Computed values

We ran MACE-MPA-0 (machine-learned potential) on ordered CoS0.5Se0.5 (space group P-6m2, hexagonal) and found that its elastic constant C11 is 148.6 GPa, its elastic constant C12 is 85.38 GPa, its elastic constant C13 is 63.60 GPa, its elastic constant C33 is 168.9 GPa, its elastic constant C44 is -15.13 GPa and its highest zone-centre vibration of the computed cell is 215.6 cm⁻¹. We ran PBEsol on NaAgTe (space group P4/nmm) and found that its hole mass (harmonic mean over directions) is 0.155 m_e, its shear modulus (Hill average) is 12.97 GPa, its Young's modulus (Hill average) is 34.40 GPa, its elastic constant C11 is 64.26 GPa, its elastic constant C12 is 10.61 GPa and its elastic constant C13 is 24.22 GPa. We ran PET-OMAD-S+D3(BJ) (machine-learned potential) on ordered W0.5Mo0.5SeS (space group P-6m2, hexagonal) (m/n superlattice, m = 2, n = 2) and found that its elastic constant C44 is 29.00 GPa, its highest zone-centre vibration of the computed cell is 452.1 cm⁻¹ and its Poisson's ratio (Hill average) is 0.230. We ran PBE on cesium peroxide (CsO) (space group Immm, orthorhombic) (remark: doubtful: it includes the strain energy of another functional's geometry) and found that its formation energy is -0.9 eV per atom. Measurements on it find a formation enthalpy of -120.5 kcal/mol for Cs2O2. We ran PBE+D3(BJ) on TiSnSe2S2 (space group P3m1, trigonal) (m/n superlattice, m = 2, n = 2) (remark: doubtful: the gap is so narrow that the bands may be crossed or inverted) and found that its calculated band gap is 0.1 eV. We ran PBE on wurtzite indium(III) arsenide (space group P63mc, hexagonal) and found that its density is 5.314 g/cm³, its mean distance to the nearest neighbour is 2.678 Å, its lattice constant a is 4.368 Å, its lattice constant c is 7.176 Å and its mean distance from As to its 4 nearest neighbours is 2.680 Å. In the lab, InAs (P63mc) shows a = 4.274 Å (wurtzite). In the lab, InAs (sphalerite, F-43m) shows a density of 5.66 g/cm³. When Pd2SiGe (space group Pmc21) (1 + 1 superlattice) is calculated with r²SCAN+rVV10 (remark: doubtful: it includes the strain energy of another functional's geometry), the formation energy is -0.5 eV per atom. We ran Stillinger-Weber (force field) on ordered Cd0.5Zn0.25Hg0.25S0.5Se0.5 (space group P3m1, trigonal) (m/n superlattice, m = 3, n = 3) and found that its volume is 25 Å³ per atom. We ran HSE06@PBE on a 2D form of ordered In0.5Ga0.5Se0.5Te0.5 (bilayer, 180° twist, Se on top of In) and found that its calculated band gap is 0.8 eV. We ran PBE+D3(BJ) on HfSeS (space group P-3m1, trigonal) (m/n superlattice, m = 4, n = 4) and found that its bulk modulus is 39 GPa. When a 2D form of bismuth(III) telluride (Bi2Te3) (double layer, interlayer rotation 180°, Te over a subsurface Te site) is calculated with HSE06 (remark: doubtful), the electron affinity is 4.2 eV. We ran PBE+D3(BJ) on BeBrCl (space group Pbam, orthorhombic) (m/n superlattice, m = 1, n = 1) and found that its volume is 25 Å³ per atom. When cobalt nickel silicide (CoNiSi4) (space group P4/mmm, tetragonal) is calculated with SCAN, the density of states within about 0.4 eV of the Fermi level is 0.184 states/eV per atom. We ran r2SCAN on ordered Al0.25In0.25Ga0.5Sb (space group P2221, orthorhombic) (m/n superlattice, m = 2, n = 2) and found that its density of states within about 0.4 eV of the Fermi level is 0.382 states/eV per atom. We ran PBE+D3(BJ) on ordered MoS0.5Se0.5Te (space group P3m1, trigonal) and found that its volume is 21 Å³ per atom. When a sheet of CoBr2 (two layers, parallel, Br over Br) is calculated with vdW-DF2, the electron affinity is 5.8 eV. We ran SCAN on body-centered cubic tantalum metal and found that its density of states within about 0.4 eV of the Fermi level is 1.243 states/eV per atom, its Drude plasma energy (mean over directions) is 9.393 eV and its resistivity times mean free path, ρλ (mean over directions) is 4.049 10⁻¹⁶ Ω m². Experiment gives it a plasma energy of 7.2 eV (295 K, Drude fit). When a 2D form of PbGeSe2Te (two monolayers stacked with a 180° twist, selenium above selenium) is calculated with LDA, the density of states within about 0.2 eV of the Fermi level is 0.650 states/eV per atom. We ran PBEsol on MnFeCo2Pd2Ni2 (space group Pmmm, orthorhombic) (m/n superlattice, m = 2, n = 2) and found that its net magnetic moment is 1.4 μB per atom. We ran r²SCAN+rVV10 on a 2D form of molybdenum ditelluride (MoTe2) (bilayer, parallel stacking, Te over Te) and found that its binding energy of the two layers is 0.204 J/m². When CsLaHfZrO6 (space group Cm, monoclinic) (m/n superlattice, m = 1, n = 1) is calculated with PBE, the volume is 15 Å³ per atom. When half-Heusler ZrNiGe (space group F-43m) is calculated with HSE03, the calculated band gap is 0.7 eV. We ran MACE-MPA-0 (machine-learned potential) on VNbCN (space group Pm, monoclinic) and found that its shear modulus (Hill average) is 107.8 GPa, its Young's modulus (Hill average) is 290.3 GPa, its highest zone-centre vibration of the computed cell is 589.1 cm⁻¹, its Poisson's ratio (Hill average) is 0.347, its longitudinal speed of sound in a polycrystal is 8.178 km/s and its transverse speed of sound in a polycrystal is 3.963 km/s. When Ti4Si2PbGe (space group Pmmm, orthorhombic) (m/n superlattice, m = 2, n = 2) is calculated with PBE (remark: doubtful: the cells may differ in a second way, such as a distortion that only some of them made, so their differences needn't come from the stated change), the formation energy is -0.3 eV per atom. When Pt3Pb2TeS (space group R3m, rhombohedral) is calculated with SCAN, the density of states within about 0.4 eV of the Fermi level is 0.273 states/eV per atom. When ordered In0.5Ga0.25Al0.25Sb0.5As0.5 (space group P-4m2, tetragonal) (m/n superlattice, m = 4, n = 4) is calculated with PBEsol, the formation energy is -0.2 eV per atom. We ran rSCAN on In3Ga3P5As (space group Cm, monoclinic) (m/n superlattice, m = 1, n = 1) (remark: doubtful: it includes the strain energy of another functional's geometry) and found that its formation energy is -0.4 eV per atom. We ran PBE on ordered Al0.5In0.5BSb2 (space group P-4m2, tetragonal) (m/n superlattice, m = 1, n = 1) and found that its formation energy is 0.3 eV per atom. We ran PBE on ScBN2 (space group P3m1, trigonal) (remark: doubtful: it includes the strain energy of another functional's geometry) and found that its formation energy is -0.9 eV per atom. We ran PBEsol on titanium tantalum chromium carbide (Ti2TaCrC2) (space group P63/mmc, hexagonal) and found that its density is 8.007 g/cm³, its mean distance to the nearest neighbour is 2.221 Å, its lattice constant a is 3.041 Å, its lattice constant c is 18.26 Å and its mean distance from Cr to its 12 nearest neighbours is 2.881 Å. We ran r2SCAN on ordered CsVI1.5Br1.5 (space group P-3m1, trigonal) (m/n superlattice, m = 2, n = 2) (remark: not the ground state) and found that its formation energy is -1.6 eV per atom. When magnesium rubidium silver fluoride (Mg2RbAgF6) (space group P4/mmm, tetragonal) (m/n superlattice, m = 1, n = 1) is calculated with PBE, the shear modulus (Hill average) is 36.45 GPa, the Young's modulus (Hill average) is 93.48 GPa, the Poisson's ratio (Hill average) is 0.282, the longitudinal speed of sound in a polycrystal is 5.199 km/s, the transverse speed of sound in a polycrystal is 2.863 km/s and the elastic Debye temperature is 401.0 K.